Computed values

With r2SCAN meta-GGA, we obtain for BaMn(SeO4)2 (P321) a maximum local magnetic moment of 4.20 μB, a Js of 0.00 T and an energy gain of the FM state over the most stable alternative spin configuration of -3 meV per magnetic atom. With the Bethe-Salpeter equation (on r2SCAN's bands), we obtain for Li2SiF6 (P21212) (gap: HSE06) a Bethe-Salpeter binding energy Eb of the first singlet exciton of 2.130 eV and a singlet–triplet energy gap ΔEST of 296.2 meV. Calculations on Ba2PRu (P4/nmm) with r2SCAN meta-GGA yield a mean atomic volume of 35.9 Å³ per atom. With HSE06 hybrid DFT, we obtain for As4Cs2Pt3 (Fmmm) a calculated Eg of 0.00 eV. With r2SCAN meta-GGA, we obtain for CrCs2NiS4 (C2) an E_form of -1.03 eV atom⁻¹. With DFT (PBE), we obtain for MnO6RhY2 (P2_1/c) a theoretical density of 6.27 g/cm³, an E_compound − E_competing phases of 68 meV per atom and a cohesive energy of 6.06 eV atom⁻¹. With HSE06 hybrid DFT, we obtain for monoclinic holmium oxyhydroxide (remark: 4f levels left out) a calculated Eg of 5.83 eV. Calculations on CaCdPb (P-62m) with r2SCAN meta-GGA yield a theoretical density of 7.18 g/cm³, a cohesive energy of 2.50 eV atom⁻¹ and a Fermi-level density of states of 0.18 per eV per atom. With diffusion Monte Carlo on cohesion (with LDA's fixed nodes), we obtain for beryllium arsenide (Be3As2) (I4_1/acd) a DMC cohesive energy of 3.26 eV atom⁻¹. With r2SCAN+rVV10, we obtain for AsBrSr2 (R-3m) a magnetization M of 0.00 Bohr magnetons per atom. With r2SCAN+rVV10, we obtain for chromium antimonate (CrSbO4) (Cmmm) a mean atomic volume of 10.7 Å³ per atom. With rev-vdW-DF2, we obtain for arsenic telluride (As2Te3) (C2) a mean atomic volume of 29.4 Å³ per atom. When As2Te3 (C2/m) is measured, the volume is 28.47 Å³/atom (diffraction). With HSE06 hybrid DFT, we obtain for Cd3I4Se2Te (Pm) an E_form of -0.57 eV atom⁻¹. Calculations on nickel trichloride (NiCl3) (R-3c) with DFT (PBE) yield a mean atomic volume of 20.1 Å³ per atom. Calculations on tongbaite (chrome carbide) with DFT (PBE) yield a theoretical density of 6.83 g/cm³, an E_compound − E_competing phases of -20 meV per atom, a cohesive energy of 5.73 eV atom⁻¹ and a Fermi-level density of states of 0.77 per eV per atom. In the lab, it shows a density of 6.7 g/cm³ (orthorhombic, X-ray density) and a cohesive energy of 5.67 eV per atom (orthorhombic, atomization energy from thermochemical data at 298 K). With r2SCAN+rVV10, we obtain for GaO6OsSr2 (C2) a theoretical density of 7.41 g/cm³, an E_compound − E_competing phases of 7 meV per atom and a cohesive energy of 5.61 eV atom⁻¹. With DFT (PBE), we obtain for lutetium oxide (Lu2O3) (Pbcn) a calculated direct gap Eg^dir of 4.00 eV. As measured, Lu2O3 (Ia-3) has a band gap of 5.5 eV. With r2SCAN meta-GGA, we obtain for CuO (P42/m) a theoretical density of 6.61 g/cm³ and a Fermi-level density of states of 0.084 per eV per atom. Experiment gives CuO (C2/c) a density of 6.4 g/cm³ (293 to 298 K). Calculations on cubic zirconium(IV) nitride with DFT (PBE) yield an E_form of -1.48 eV atom⁻¹. With r2SCAN+D4, we obtain for Cl2NO (P2_1) a strongest IR peak position of 2044 cm⁻¹, an integrated molar absorption coefficient of the strongest IR line of 359 km/mol per formula unit, a total IR intensity per unit volume of 21.82 km/mol per Å³, a strongest IR peak intensity normalized to the sum of all IR intensities of 19 % and a highest Γ-point phonon frequency without LO–TO splitting of 2044 cm⁻¹. With r2SCAN meta-GGA, we obtain for In2Po4Sr (Cccm) a mean atomic volume of 39.3 Å³ per atom. With r2SCAN meta-GGA, we obtain for BiLu5Ni2 (I4/mcm) a magnetization M of 0.00 Bohr magnetons per atom. Calculations on anti-CdI2-type silver oxide (no spin) with r2SCAN meta-GGA yield a mean atomic volume of 14.2 Å³ per atom. Experiment gives Ag2O (Pn-3m) a volume of 17.98 Å³/atom (diffraction). Calculations on MgCdSi2As4 (I-4) with HSEsol yield a magnetization M of 0.00 Bohr magnetons per atom. With HSE06 hybrid DFT, we obtain for F4Na2Zn (Fd-3m) a calculated direct gap Eg^dir of 7.23 eV. Calculations on K6Ti2S9 (P1) with r2SCAN+rVV10 yield a calculated direct gap Eg^dir of 1.15 eV. With r2SCAN meta-GGA, we obtain for ClCr2CuS2Te (P4_1) an E_form of -0.82 eV atom⁻¹. With r2SCAN meta-GGA, we obtain for ClFLi2 (R-3m) an E_form of -2.48 eV atom⁻¹. Calculations on NaCdP (Pnma) with HSE06 hybrid DFT yield a calculated Eg of 0.86 eV. With HSE06 hybrid DFT, we obtain for Rb3Ag3P2 (R-3m) a magnetization M of 0.00 Bohr magnetons per atom. With DFT (PBE), we obtain for BaSrCr2Se4 (Pmmn) a mean atomic volume of 27.4 Å³ per atom. With r2SCAN+D4, we obtain for 2H-molybdenum sulfide selenide (P6_3mc) a magnetization M of 0.00 Bohr magnetons per atom.